Simulation summary

## SrHf2Ta2N5 (R-3m)
r²SCAN results
formation energy: -1.41 eV/atom

## orthorhombic CuTe
r²SCAN results
formation energy: -0.08 eV/atom
measured: formation enthalpy -23.19 kJ/mol (powder, 298 K, high-speed emf)

## PbVO3Cl (Pnma)
r2SCAN+rVV10 results
formation energy: -2.14 eV/atom

## CsBaSrLaMg8Al8N16 (I-4)
r²SCAN results
formation energy: -1.24 eV/atom

## BaCd4Al12Se9S12 (Pmn21)
r2SCAN+rVV10 results
formation energy: -1.11 eV/atom

## MnF2 (Fm-3m)
r²SCAN results
formation energy: -2.86 eV/atom
measured: MnF2 (P42/mnm): formation enthalpy -793 kJ/mol, or -2.74 eV/atom

## Co8Ru8InAl15 (P4/nmm)
r²SCAN results
formation energy: -0.59 eV/atom

## Zr3C2As2 (R-3m)
GGA-PBEsol results
formation energy: -0.78 eV/atom